How well do first-principles methods describe C2H4F2O6Pb2S2 (C2/c)?

### Volume
| source | value | notes |
|---|---|---|
| expt. | 11.99 Å³/atom | 100 K, diffraction |
| r2SCAN+rVV10 | 11.88 Å³/atom | calculated |